Computed values

1. MoReSe4 (P-6m2), at 6 GPa: optB88-vdW DOS within ~0.2 eV of EF 0.463 states/eV per atom
2. tetragonal Al₂BiLaO₆ (P4/mmm, No. 123): SevenNet-0 (machine-learned potential) (remark: without LO-TO splitting) highest optical phonon frequency at Γ 680 cm⁻¹
3. tetragonal TiSr₂N₂I₂ (I4/mmm, No. 139), pressurized to 10 GPa: HSE06 calculated minimum direct band gap 1.308 eV
4. tetragonal Al₂CoRu (P4/mmm, No. 123), using the RuRhAl₂ cell parameters: r²SCAN+rVV10 DOS within ~0.2 eV of EF 0.535 states/eV per atom, mean Fermi velocity ⟨vF⟩ 4.271 10⁵ m/s, near-EF spin polarization -35.07 %, largest atomic spin magnetic moment 0.535 μ_B
5. monoclinic WTiO₅ (Cc, No. 9), +0.8% biaxial strain parallel to (100): PBE atomic volume 12 A^3/atom
6. AlPS4 (P-42c): HSE06@PBE calculated minimum direct band gap 3.935 eV
7. tetragonal SnPbBa₂O₆ (I4/m, No. 87), pressurized to 6 GPa: r²SCAN electron band mass 0.27 mₑ
8. tetragonal ZnCa₂N₂ (I4/mmm, No. 139): HSE06 calculated minimum direct band gap 1.989 eV [experiment: smallest direct gap 1.9 eV (crystalline ZnCa2N2, powder)]
9. monoclinic W₃NbS₄Se₄ (Pm, No. 6): r²SCAN+D3(BJ) atomic volume 20 A^3/atom
10. NaH (Fm-3m), +1% biaxial strain in the (001) plane, other dimensions held: LDA strain-induced change in total energy 0.688 meV per atom, average in-plane stress (tensile positive) 0.765 GPa
11. tetragonal Sn₂SSe (P4/mmm, No. 123), using the Cd₂SSe cell parameters: PBEsol average nearest-neighbour interatomic distance 2.764 Å, average of the 6 shortest interatomic distances from the Sn site 2.765 Å
12. rock-salt strontium telluride (Fm3̄m, No. 225), +0.8% biaxial strain parallel to (001): HSE06@PBE calculated minimum direct band gap 3.241 eV [experiment: unstrained SrTe (Fm-3m): smallest direct gap 3.6 eV (optical spectroscopy)]
13. rhombohedral RuVO₃ (R32, No. 155): PBE calculated VBM–CBM gap 0.0 eV
14. monoclinic Si₂GeN₄ (P2₁/m, No. 11): HSE03 calculated minimum direct band gap 4.919 eV
15. orthorhombic Ti₂PbBaO₆ (Pmm2, No. 25), using the BaPbZr₂O₆ cell parameters: PBEsol+U (remark: doubtful) mh* (harmonic average over directions) 1.308 mₑ
16. 1T-rhodium ditelluride, -1.2% biaxial strain parallel to (0001): r²SCAN+rVV10 DOS within ~0.2 eV of EF 0.503 states/eV per atom, mean Fermi velocity ⟨vF⟩ 6.503 10⁵ m/s, strain-induced change in total energy 3.081 meV per atom, average in-plane stress (tensile positive) -1.758 GPa
17. monoclinic GeSi₅N₈ (Pm, No. 6), +3% biaxial strain parallel to (010): LDA calculated minimum direct band gap 3.449 eV
18. ilmenite-type MgSnO3 (R-3): PBEsol a-axis length 5.279 Å, unit-cell parameter c 14.10 Å, density 5.593 g/cm³, average nearest-neighbour interatomic distance 2.045 Å [experiment: a = 5.234 Å (rhombohedral)]
19. rhombohedral HgCdS₂ (R3m, No. 160): MACE-MPA-0 (machine-learned potential) atomic volume 27 A^3/atom
20. trigonal Ge₂SbGaSe₅ (P3m1, No. 156): LDA (remark: doubtful: it includes the strain energy of another functional's geometry) heat of formation -0.3 eV atom⁻¹
21. monoclinic Ti₃SrBa₂O₉ (Pm, No. 6), -2.4% biaxial strain parallel to (001): r²SCAN mh* (harmonic average over directions) 1.475 mₑ, strain-induced change in total energy 11.14 meV per atom, average in-plane stress (tensile positive) -6.430 GPa
22. TaNb2C3 (P-6m2), on the lattice of TaNb2N3: PET-OMat-S (machine-learned potential) shear modulus (VRH average) 120.4 GPa, polycrystalline Young's modulus (Hill) 323.3 GPa, elastic stiffness c11 513.6 GPa, elastic stiffness c12 258.5 GPa, elastic stiffness c13 211.5 GPa, elastic stiffness c33 691.5 GPa
23. Ga4AlSbAs4 (I-4m2): PBEsol atomic volume 24 A^3/atom
24. tetragonal Sc₄YN₅ (I4/m, No. 87): r²SCAN compression modulus 200 GPa